- GeC in R-3m, +3% uniaxial strain along [1-100]: HSEsol calculated Eg 1.06 eV
- β-cristobalite SiO2 in I-42d, at 4 GPa: r²SCAN mean atomic volume 13.0 Å³/atom [measured: SiO2 (P3221) at ambient pressure: volume = 12.55 Å³/atom (diffraction)]
- cubic indium monophosphide in F-43m, #216, (111) in-plane biaxial strain of +1.5%: GGA-PBEsol polycrystalline longitudinal sound velocity 4.691 km/s, polycrystalline transverse sound velocity 2.614 km/s, θD from elastic constants 292.6 K [measured: unstrained InP (F-43m): longitudinal speed of sound = 5.16 km/s, transverse speed of sound = 3.1 km/s, Debye temperature = 420 K]
- TiMoC in R3m: r²SCAN density of electronic states g(E) within roughly 0.2 eV on either side of the Fermi level 0.666 states/eV per atom, mean Fermi speed 2.717 10⁵ m/s, Drude plasma energy ħω_p averaged over directions 3.369 eV, ħω_p,ab 3.251 eV, c-axis unscreened plasma energy 3.593 eV, ρ0λ averaged over transport directions 13.88 10⁻¹⁶ Ω m²
- Pt2Si in I4/mmm: WC density of electronic states g(E) within roughly 0.2 eV on either side of the Fermi level 0.249 states/eV per atom, mean Fermi speed 10.55 10⁵ m/s
- TiSi2C3 in I-4m2, #119, under biaxial strain of +3% in the (001) plane, other dimensions fixed: GGA-PBEsol (remark: doubtful) conduction-band effective mass 0.31 m0
- rutile SnO2 in P42/mnm, at 6 GPa: GGA-PBEsol lattice parameter along the a axis 4.715 Å, lattice parameter c 3.200 Å, density 7.036 g/cm^3, average nearest-neighbor distance 2.039 Å, shortest bond length from O to its first coordination sphere 2.039 Å, longest center-to-vertex distance in the O coordination polyhedron 2.058 Å [measured: SnO2 (P42/mnm) at ambient pressure: density = 7 g/cm³ (288 to 298 K); SnO2 (rutile, P42/mnm) at ambient pressure: a = 4.737, c = 3.186 Å (298 K)]
- SiC in P63/mmc: r²SCAN mean atomic volume 8.3 Å³/atom [measured: SiC (24-layer polytype, R3m): volume = 10.37 Å³/atom (diffraction)]